PBEsol on HSE06 bands+SOC run on B3 BeSe, under 5 GPa finished: isotropically averaged electron mobility μ_e at 300 K = 780.9 cm²/(V s), directionally averaged hole mobility at 300 K = 389.1 cm²/(V s)
PBEsol on HSE06 bands+SOC run on AlAs, +1.5% uniaxial strain parallel to [111] finished: isotropically averaged electron mobility μ_e at 300 K = 427.3 cm²/(V s), μ_e along the stress axis at 300 K = 480.1 cm²/(V s), average electron mobility perpendicular to the stress at 300 K = 400.9 cm²/(V s), directionally averaged hole mobility at 300 K = 270.9 cm²/(V s), 300 K mobility of holes in the loading direction = 97.22 cm²/(V s), mean hole mobility transverse to the applied stress at 300 K = 357.7 cm²/(V s); vs experiment: unstrained AlAs (F-43m): electron mobility = 294 cm²/(V s) (300 K, Hall mobility, relatively pure samples), hole mobility = 200 cm²/(V s) (291 K)
PBEsol on HSE06 bands+SOC run on GaAl2N3 [P3m1], -3% biaxial strain in the (0001) plane finished: isotropically averaged electron mobility μ_e at 300 K = 416.0 cm²/(V s), directionally averaged electron mobility in the plane of the applied strain at T = 300 K = 379.8 cm²/(V s), electron mobility perpendicular to the strained plane at 300 K = 488.5 cm²/(V s), directionally averaged hole mobility at 300 K = 29.25 cm²/(V s), average hole drift mobility in the plane of strain at 300 K = 43.38 cm²/(V s), mobility of holes along the normal to the strained plane at T = 300 K = 0.969 cm²/(V s)
PBEsol on HSE06 bands+SOC run on zinc-blende CdTe [F-43m], +1% biaxial strain in the (001) plane finished: isotropically averaged electron mobility μ_e at 300 K = 1294 cm²/(V s), directionally averaged electron mobility in the plane of the applied strain at T = 300 K = 1288 cm²/(V s), electron mobility perpendicular to the strained plane at 300 K = 1306 cm²/(V s), directionally averaged hole mobility at 300 K = 109.4 cm²/(V s), average hole drift mobility in the plane of strain at 300 K = 99.12 cm²/(V s), mobility of holes along the normal to the strained plane at T = 300 K = 129.9 cm²/(V s); vs experiment: unstrained CdTe (F-43m): hole mobility = 100 cm²/(V s) (maximum value); unstrained CdTe (zincblende, F-43m): electron mobility = 1100 cm²/(V s)
PBEsol on HSE06 bands+SOC run on rocksalt SrSe [Fm-3m] finished: isotropically averaged electron mobility μ_e at 300 K = 52.81 cm²/(V s)
PBEsol on HSE06 bands+SOC run on B2AsSb [R3m], +1.5% uniaxial strain parallel to [0001] finished: isotropically averaged electron mobility μ_e at 300 K = 629.4 cm²/(V s), μ_e along the stress axis at 300 K = 713.3 cm²/(V s), average electron mobility perpendicular to the stress at 300 K = 587.4 cm²/(V s), directionally averaged hole mobility at 300 K = 3278 cm²/(V s), 300 K mobility of holes in the loading direction = 1208 cm²/(V s), mean hole mobility transverse to the applied stress at 300 K = 4312 cm²/(V s)
PBEsol on HSE06 bands+SOC run on GaAs, -2% biaxial strain parallel to (001) finished: isotropically averaged electron mobility μ_e at 300 K = 8445 cm²/(V s), directionally averaged electron mobility in the plane of the applied strain at T = 300 K = 8598 cm²/(V s), electron mobility perpendicular to the strained plane at 300 K = 8138 cm²/(V s), directionally averaged hole mobility at 300 K = 848.4 cm²/(V s), average hole drift mobility in the plane of strain at 300 K = 991.7 cm²/(V s), mobility of holes along the normal to the strained plane at T = 300 K = 561.7 cm²/(V s); vs experiment: unstrained GaAs (F-43m): hole mobility = 400 cm²/(V s) (bulk); unstrained GaAs (ZnS type, F-43m): electron mobility = 8500 cm²/(V s)
PBEsol on HSE06 bands+SOC run on RbYS2 [R-3m] finished: isotropically averaged electron mobility μ_e at 300 K = 35.25 cm²/(V s), μ_e,ab (300 K) = 38.60 cm²/(V s), μ_n (∥ c, T = 300 K) = 28.53 cm²/(V s)
PBEsol on HSE06 bands+SOC run on zincblende BAs finished: isotropically averaged electron mobility μ_e at 300 K = 1353 cm²/(V s), directionally averaged hole mobility at 300 K = 2128 cm²/(V s)
PBEsol on HSE06 bands+SOC run on ordered Mg0.5Zn0.5Te [P-4m2], -4.5% biaxial strain parallel to (001) finished: isotropically averaged electron mobility μ_e at 300 K = 680.6 cm²/(V s), directionally averaged electron mobility in the plane of the applied strain at T = 300 K = 680.3 cm²/(V s), electron mobility perpendicular to the strained plane at 300 K = 681.1 cm²/(V s), directionally averaged hole mobility at 300 K = 171.5 cm²/(V s), average hole drift mobility in the plane of strain at 300 K = 205.3 cm²/(V s), mobility of holes along the normal to the strained plane at T = 300 K = 103.9 cm²/(V s)
PBEsol on HSE06 bands+SOC run on ordered In0.5Al0.5P0.5As0.5 [Pmm2] finished: isotropically averaged electron mobility μ_e at 300 K = 373.1 cm²/(V s), directionally averaged electron mobility in the plane of the applied strain at T = 300 K = 308.8 cm²/(V s), electron mobility perpendicular to the strained plane at 300 K = 501.9 cm²/(V s), directionally averaged hole mobility at 300 K = 278.9 cm²/(V s), average hole drift mobility in the plane of strain at 300 K = 318.8 cm²/(V s), mobility of holes along the normal to the strained plane at T = 300 K = 199.3 cm²/(V s)
PBEsol on HSE06 bands+SOC run on 3C-SiC [F-43m], at 5 GPa finished: isotropically averaged electron mobility μ_e at 300 K = 2182 cm²/(V s), directionally averaged hole mobility at 300 K = 162.5 cm²/(V s); vs experiment: SiC (3C, F-43m) at ambient pressure: electron mobility = 1000 cm²/(V s) (300 K, Hall mobility); SiC (β (cubic), F-43m) at ambient pressure: hole mobility = 50 cm²/(V s)
PBEsol on HSE06 bands+SOC run on ZnTe finished: isotropically averaged electron mobility μ_e at 300 K = 1413 cm²/(V s), directionally averaged hole mobility at 300 K = 166.2 cm²/(V s); vs experiment: electron mobility = 340 cm²/(V s) (298 K), hole mobility = 100 cm²/(V s) (298 K)
PBEsol on HSE06 bands+SOC run on ordered Mg0.5Zn0.5Se [R-3m], -2.4% uniaxial strain parallel to [0001] finished: isotropically averaged electron mobility μ_e at 300 K = 173.5 cm²/(V s), μ_e along the stress axis at 300 K = 169.4 cm²/(V s), average electron mobility perpendicular to the stress at 300 K = 175.5 cm²/(V s), directionally averaged hole mobility at 300 K = 16.69 cm²/(V s), 300 K mobility of holes in the loading direction = 34.13 cm²/(V s), mean hole mobility transverse to the applied stress at 300 K = 7.965 cm²/(V s)
PBEsol on HSE06 bands+SOC run on MgZnO2 [P3m1] finished: isotropically averaged electron mobility μ_e at 300 K = 182.4 cm²/(V s), μ_e,ab (300 K) = 205.8 cm²/(V s), μ_n (∥ c, T = 300 K) = 135.8 cm²/(V s), directionally averaged electron mobility in the plane of the applied strain at T = 300 K = 205.8 cm²/(V s), electron mobility perpendicular to the strained plane at 300 K = 135.8 cm²/(V s)
PBEsol on HSE06 bands+SOC run on rocksalt SrS [Fm-3m], +2.4% biaxial strain parallel to (001) finished: isotropically averaged electron mobility μ_e at 300 K = 45.69 cm²/(V s), directionally averaged electron mobility in the plane of the applied strain at T = 300 K = 49.23 cm²/(V s), electron mobility perpendicular to the strained plane at 300 K = 38.62 cm²/(V s)
PBEsol on HSE06 bands+SOC run on 2H-SnS2 [P-3m1], +1.5% biaxial strain in the (0001) plane (remark: doubtful: the cell may not be fully relaxed) finished: isotropically averaged electron mobility μ_e at 300 K = 68.59 cm²/(V s), directionally averaged electron mobility in the plane of the applied strain at T = 300 K = 71.97 cm²/(V s), electron mobility perpendicular to the strained plane at 300 K = 61.83 cm²/(V s), directionally averaged hole mobility at 300 K = 23.26 cm²/(V s), average hole drift mobility in the plane of strain at 300 K = 6.408 cm²/(V s), mobility of holes along the normal to the strained plane at T = 300 K = 56.95 cm²/(V s); vs experiment: unstrained SnS2 (P-3m1): electron mobility = 50 cm²/(V s) (single crystal)
PBEsol on HSE06 bands+SOC run on zinc-blende InP [F-43m] finished: isotropically averaged electron mobility μ_e at 300 K = 3661 cm²/(V s), directionally averaged electron mobility in the plane of the applied strain at T = 300 K = 3661 cm²/(V s), electron mobility perpendicular to the strained plane at 300 K = 3661 cm²/(V s), directionally averaged hole mobility at 300 K = 168.0 cm²/(V s), average hole drift mobility in the plane of strain at 300 K = 168.0 cm²/(V s), mobility of holes along the normal to the strained plane at T = 300 K = 168.0 cm²/(V s); vs experiment: electron mobility = 4600 cm²/(V s) (sphalerite, 298 K), hole mobility = 200 cm²/(V s) (300 K, handbook's upper value for pure samples)
PBEsol on HSE06 bands+SOC run on ordered Sc0.5Al0.5N [R-3m], -1.6% biaxial strain parallel to (0001) finished: isotropically averaged electron mobility μ_e at 300 K = 525.8 cm²/(V s), directionally averaged electron mobility in the plane of the applied strain at T = 300 K = 506.5 cm²/(V s), electron mobility perpendicular to the strained plane at 300 K = 564.4 cm²/(V s), directionally averaged hole mobility at 300 K = 311.6 cm²/(V s), average hole drift mobility in the plane of strain at 300 K = 164.7 cm²/(V s), mobility of holes along the normal to the strained plane at T = 300 K = 605.3 cm²/(V s)
PBEsol on HSE06 bands+SOC run on TiSiC2 [P-4m2], -1% biaxial strain parallel to (110) finished: isotropically averaged electron mobility μ_e at 300 K = 56.87 cm²/(V s), directionally averaged electron mobility in the plane of the applied strain at T = 300 K = 47.26 cm²/(V s), electron mobility perpendicular to the strained plane at 300 K = 76.10 cm²/(V s), directionally averaged hole mobility at 300 K = 371.5 cm²/(V s), average hole drift mobility in the plane of strain at 300 K = 351.3 cm²/(V s), mobility of holes along the normal to the strained plane at T = 300 K = 412.0 cm²/(V s)
PBEsol on HSE06 bands+SOC run on Sc2InN3 [I4/mmm] finished: isotropically averaged electron mobility μ_e at 300 K = 311.3 cm²/(V s), μ_e,ab (300 K) = 466.8 cm²/(V s), μ_n (∥ c, T = 300 K) = 0.308 cm²/(V s), μ_h (∥ c, 300 K) = 2.428 cm²/(V s)
PBEsol on HSE06 bands+SOC run on wurtzite AlN [P63mc], -1% biaxial strain in the (0001) plane finished: isotropically averaged electron mobility μ_e at 300 K = 799.9 cm²/(V s), directionally averaged electron mobility in the plane of the applied strain at T = 300 K = 899.0 cm²/(V s), electron mobility perpendicular to the strained plane at 300 K = 601.6 cm²/(V s), directionally averaged hole mobility at 300 K = 49.88 cm²/(V s), average hole drift mobility in the plane of strain at 300 K = 19.77 cm²/(V s), mobility of holes along the normal to the strained plane at T = 300 K = 110.1 cm²/(V s); vs experiment: unstrained AlN (P63mc): electron mobility = 426 cm²/(V s); unstrained AlN (wurtzite, P63mc): hole mobility = 14 cm²/(V s) (300 K, intrinsic)
PBEsol on HSE06 bands+SOC run on rock-salt MgS [Fm-3m], +1.5% shear strain between [110] and [001] finished: isotropically averaged electron mobility μ_e at 300 K = 139.7 cm²/(V s)
PBEsol on HSE06 bands+SOC run on Ca3NSb [Pm-3m], +2.4% uniaxial strain parallel to [001] finished: isotropically averaged electron mobility μ_e at 300 K = 187.7 cm²/(V s), μ_e along the stress axis at 300 K = 319.8 cm²/(V s), average electron mobility perpendicular to the stress at 300 K = 121.7 cm²/(V s), directionally averaged hole mobility at 300 K = 258.6 cm²/(V s), 300 K mobility of holes in the loading direction = 181.8 cm²/(V s), mean hole mobility transverse to the applied stress at 300 K = 297.0 cm²/(V s)